{"formula": "β-TaNO", "sg": "P2_1/c", "xc": "HSE06 hybrid DFT", "calculated minimum direct energy gap [eV]": 3.363, "lab value": "smallest direct gap = 2.67 eV (powder, optical)"}
{"formula": "S4 Se2 Ti1 Zr2", "sg": "Cm", "case": "two-dimensional crystal, 1-layer", "xc": "HSE03", "calculated minimum direct energy gap [eV]": 1.183}
{"formula": "CsLiTlBi", "sg": "R3m", "case": "(11-20) surface, 9.8 Å film", "xc": "HSE12", "calculated minimum direct energy gap [eV]": 1.051}
{"formula": "ordered ReSe0.5Te1.5", "sg": "P-1", "case": "two-dimensional crystal, 2-layer", "xc": "HSE06+D3", "calculated minimum direct energy gap [eV]": 1.649}
{"formula": "P2 Zn1", "sg": "Pna2_1", "case": "(1 0 0)-oriented surface, 9.2-Å-thick slab", "xc": "HSE06 hybrid DFT", "calculated minimum direct energy gap [eV]": 2.389, "lab value": "bulk P2 Zn1 (P43212): smallest direct gap = 2.46 eV (at an unstated temperature)"}
{"formula": "K1 N1 O2", "sg": "P2_1/c", "case": "(0 0 1)-oriented surface, 6.7-Å-thick slab", "xc": "DFT-LDA", "calculated minimum direct energy gap [eV]": 2.702}
{"formula": "BaCuSb", "sg": "P63/mmc", "xc": "HSE06 hybrid DFT", "calculated minimum direct energy gap [eV]": 0.647}
{"formula": "Cu2 S3 Si1", "sg": "Cmc2_1", "case": "(1 1 0)-oriented surface, 10.9-Å-thick slab", "xc": "HISS", "calculated minimum direct energy gap [eV]": 3.433, "lab value": "bulk Cu2 S3 Si1 (Cc): band gap = 2.56 eV (powder)"}
{"formula": "H2 In1 O5 P1", "sg": "P-1", "case": "(1 0 0)-oriented surface, 10.4-Å-thick slab", "xc": "HISS", "calculated minimum direct energy gap [eV]": 4.584}
{"formula": "Al1 H1 P1 Rb1", "sg": "P6_3mc", "case": "(11-20)-oriented surface, 4.0-Å-thick slab", "xc": "r2SCAN meta-GGA", "calculated minimum direct energy gap [eV]": 2.623}
{"formula": "CdHgS2", "sg": "R3m", "case": "(11-20) surface, 6.2 Å film", "xc": "DFT-LDA", "calculated minimum direct energy gap [eV]": 1.478}
{"formula": "Cd3 Mg1 Te5 Zn1", "sg": "R3m", "case": "(11-20)-oriented surface, 6.8-Å-thick slab", "xc": "HSE06 hybrid DFT", "calculated minimum direct energy gap [eV]": 2.461}
{"formula": "S8 Se2 Sn4 Ti1", "sg": "C2/m", "case": "two-dimensional crystal, 1-layer", "xc": "HSE06+D3(BJ)", "calculated minimum direct energy gap [eV]": 1.569}
{"formula": "Ba1 O8 Sr1 W2", "sg": "I-4m2", "case": "(1 0 0)-oriented surface, 3.9-Å-thick slab", "xc": "DFT (PBEsol)", "calculated minimum direct energy gap [eV]": 4.768}
{"formula": "Al2 As3 B1", "sg": "Imm2", "case": "(0 1 0)-oriented surface, 11.4-Å-thick slab", "xc": "LAK", "calculated minimum direct energy gap [eV]": 1.423}
{"formula": "Ag2 Br4 Pb1", "sg": "C2/m", "case": "(1 1 0)-oriented surface, 4.2-Å-thick slab", "xc": "r2SCAN meta-GGA", "calculated minimum direct energy gap [eV]": 1.884}